According to HSE06+D3, SiBr2Cl (space group C2/m) (at 0.5 GPa) has a computed minimum direct energy gap of 5.443 eV.
At the DFT-PBEsol level, AlB2P3 (space group P3m1) (at 7.5 GPa) shows a room-temperature resistivity of 86.9 μΩ-cm.
At the SevenNet-l3i5 (machine-learned potential) level, GaAl3As3Sb (space group Cm) shows a Θ$_{D}$ (elastic) of 298.1 K.
At the DFT-r2SCAN level, Rb$_{2}$PdSe$_{2}$ (space group Immm) shows a highest phonon frequency at q = 0 for the cell used in the calculation of 228.8 cm^-1.
At the DFT-PBEsol level, CdSnO$_{3}$ (cadmium metastannate) (space group R3c) shows a bulk elastic modulus of 164 GPa. In experiments on CdSnO3 (phase not stated), the bulk modulus is 185 GPa.
At the DD-r²SCANH level, pyrite-type magnesium difluoride (at 4 GPa) shows a computed minimum direct energy gap of 13.54 eV. In experiments on MgF2 (P42/mnm) at ambient pressure, the band gap is 12.4 eV (reflectance).
According to SevenNet-0 (machine-learned potential), AgCuCdSiSe$_{4}$ (space group I-4) (+3.6% uniaxial strain along [110]) has a strain-induced change in total energy of 4.016 meV/atom and a uniaxial stress (tension positive) of 1.459 GPa.
According to HISS, ZnTiF$_{6}$ (zinc fluorotitanate) (space group Fm-3m) (remark: without LO-TO splitting) has an ω$_{max}$(Γ) of 706 cm^-1.
At the rVV10 level, TiTeSe (space group Cm) shows a mean atomic volume of 25.5 Å^3/atom.
At the DFT (LDA) level, TaSe2 (space group R-3m) shows a density of states N(E) averaged over approximately E$_{F}$ ± 0.2 eV of 0.563 states/eV per atom and an average electron speed at the Fermi level of 4.812 10⁵ m/s.
According to DFT-HSE06, diamond (carbon) has a computed band gap E$_{g}$ of 5.38 eV. In the lab, it shows a band gap of 5.6 eV (diamond, 0 K).
According to DFT-PBEsol, B33 HfNi has an aggregate shear-wave velocity V$_{S}$ of 1.659 km/s and a Θ$_{D}$ (elastic) of 223.7 K.
At the r²SCAN+SOC level, CuSn (space group P6/mmm) shows a mean atomic volume of 19.1 Å^3/atom. Measurements on CuSn (P63/mmc) find a volume of 19.33 Å³/atom (diffraction).
According to DFT-PBEsol, BaRh$_{3}$Sn$_{2}$ (space group P6/mmm) has a formation enthalpy of -0.56 eV per atom.
At the DFT-HSE06 level, γ-TiCu (space group P4/nmm) (-2.4% biaxial strain in the (100) plane) (remark: without LO-TO splitting) shows an ω$_{max}$(Γ) of 330 cm^-1.
At the DFT-PBEsol level, Al$_{4}$PAs$_{3}$ (space group Pmm2) shows a conduction-band effective mass of 0.30 m_0.